{"formula": "33R-SiC", "sg": "R3m, No. 160", "case": "-1.5% uniaxial strain along [11-20]", "xc": "GGA-PBEsol", "atomic volume [A^3/atom]": 10, "measured": "unstrained SiC (P3m1): volume 10.33 Å³/atom (diffraction)"}
{"formula": "YSc₄AlN₆", "sg": "C2, No. 5", "xc": "r²SCAN", "remark": "doubtful", "electron band mass [m_0]": 0.29}
{"formula": "MoSnSi", "sg": "P3₂12, No. 153", "xc": "GGA-PBEsol", "VRH shear modulus G [GPa]": 97.65, "Young's modulus (Voigt–Reuss–Hill average) [GPa]": 245.8, "stiffness matrix element C11 [GPa]": 280.2, "stiffness matrix element C12 [GPa]": 99.37, "stiffness matrix element C13 [GPa]": 109.5}
{"formula": "Rb2Pd3Te4", "sg": "Fddd", "case": "+3% uniaxial strain along [100], other dimensions held", "xc": "GGA-PBE", "electron band mass [m_0]": 0.59}
{"formula": "CuAlTe₂", "sg": "I4̄2d, No. 122", "case": "+2.4% uniaxial strain along [110]", "xc": "HSE", "calculated band gap [eV]": 1.9, "measured": "unstrained CuAlTe2 (chalcopyrite, I-42d): band gap 2.06 eV (300 K)"}
{"formula": "ScAuGa", "sg": "P6₃mc, No. 186", "case": "-1.6% biaxial strain in the (0001) plane", "xc": "GGA-PBE", "N(E) within ~0.2 eV of EF [states/eV per atom]": 0.690, "ΔE vs. the undeformed cell [meV/atom]": 7.018, "mean in-plane stress σ∥ (positive = tensile) [GPa]": -3.787}
{"formula": "TlAl2CAs", "sg": "P4mm", "case": "+2% biaxial strain in the (001) plane", "xc": "revTPSS", "remark": "doubtful: the gap is so narrow that the bands may be crossed or inverted", "calculated minimum direct band gap [eV]": 0.817}
{"formula": "Mg2AsI", "sg": "P3m1", "xc": "PET-OMat-S (machine-learned potential)", "formation enthalpy [eV/atom]": -0.8}
{"formula": "alpha-GeTe", "sg": "R3m", "case": "+2.25% biaxial strain in the (0001) plane, other dimensions held", "xc": "LDA", "calculated band gap [eV]": 0.5, "measured": "unstrained GeTe (R3m): optical gap 0.8 eV (crystalline, approximate absorption edge, probably Burstein-shifted above the true gap)"}
{"formula": "ordered Ti₀.₇₅Hf₁.₂₅C", "sg": "P3m1, No. 156", "xc": "PET-OMat-S (machine-learned potential)", "VRH shear modulus G [GPa]": 70.91, "Young's modulus (Voigt–Reuss–Hill average) [GPa]": 181.2, "stiffness matrix element C11 [GPa]": 288.3, "stiffness matrix element C12 [GPa]": 93.14, "stiffness matrix element C13 [GPa]": 65.50, "stiffness matrix element C33 [GPa]": 215.1}
{"formula": "Rb₂OsBr₆", "sg": "Fm3̄m, No. 225", "xc": "GGA-PBEsol", "wavenumber of the lowest-lying optical phonon at the Brillouin zone centre (negative if imaginary) [cm⁻¹]": 26.24}
{"formula": "CaPbZr₂O₆", "sg": "P4/mmm, No. 123", "xc": "r²SCAN", "remark": "without LO-TO splitting", "ω_max(Γ) [cm⁻¹]": 792}
{"formula": "paratellurite (TeO₂)", "xc": "HSE06@PBE", "calculated band gap [eV]": 4.0, "measured": "band gap 3.69 eV (powder, 295 K, diffuse reflectance)"}
{"formula": "InBN₂", "sg": "R3m, No. 160", "xc": "optB88-vdW", "directional harmonic mean hole mass ⟨1/mh*⟩⁻¹ [m_0]": 0.323}
{"formula": "Ni2Ag3Cu2Ga", "sg": "Pmmm", "case": "-2% biaxial strain in the (001) plane", "xc": "PET-OMat-S (machine-learned potential)", "atomic volume [A^3/atom]": 14}
{"formula": "WMoO5", "sg": "C2/m", "case": "C2/m order with 86% unlike pairs", "xc": "GGA-PBE", "remark": "doubtful: it includes the strain energy of another functional's geometry", "total energy with respect to the Amm2-ordered phase [meV/atom]": 5.598}
{"formula": "TiVO₄", "case": "two-dimensional (2D) nanosheet, -0.8% biaxial strain in its plane", "xc": "GGA-PBE", "N(E) within ~0.2 eV of EF [states/eV per atom]": 0.558, "spin polarization near EF [%]": 99.89, "largest single-site spin moment (m_max) [μB]": 0.911}
{"formula": "CuSn4", "sg": "Ccce", "xc": "GGA-PBEsol", "remark": "without LO-TO splitting", "ω_max(Γ) [cm⁻¹]": 159}
{"formula": "HfZrS4", "case": "sheet, +0.8% uniaxial strain along a shortest lattice vector", "xc": "LDA", "directional harmonic mean hole mass ⟨1/mh*⟩⁻¹ [m_0]": 0.237}
{"formula": "ordered HfS₁.₅Se₀.₅", "case": "two-dimensional (2D) nanosheet", "xc": "GGA-PBE", "lattice parameter a [Å]": 3.681, "length of lattice vector b [Å]": 6.373, "average nearest-neighbor distance ⟨dNN⟩ [Å]": 2.575, "thickness between the outermost atoms [Å]": 3.066}
{"formula": "SiO₂", "sg": "Ima2, No. 46", "case": "-1% biaxial strain in the (001) plane", "xc": "GGA-PBEsol", "electron band mass [m_0]": 0.60, "measured": "SiO2 (amorphous): electron mass 0.5 m_e (film, tunnelling effective mass, thermally grown thin oxide, Fowler-Nordheim tunnelling)"}
{"formula": "PbCl2-type BaI₂", "xc": "PBE+D3(BJ)", "lattice parameter a [Å]": 8.808, "length of lattice vector b [Å]": 5.271, "lattice parameter c [Å]": 10.63, "theoretical density [g/cm^3]": 5.263, "average nearest-neighbor distance ⟨dNN⟩ [Å]": 3.489, "minimum pair distance r_min around Ba sites [Å]": 3.429, "measured": "a = 8.922, b = 5.304, c = 10.695 Å (quoted from Brackett et al., on the paper's own axes), density 5.15 g/cm³ (C23)"}
{"formula": "body-centered cubic Tc", "xc": "MACE-MPA-0 (machine-learned potential)", "total energy with respect to the face-centered cubic phase [meV/atom]": 190.9}
{"formula": "Be₂SnSe₆O", "case": "two-dimensional (2D) nanosheet", "xc": "PBEsol+D3(BJ)", "ionization energy [eV]": 6.1}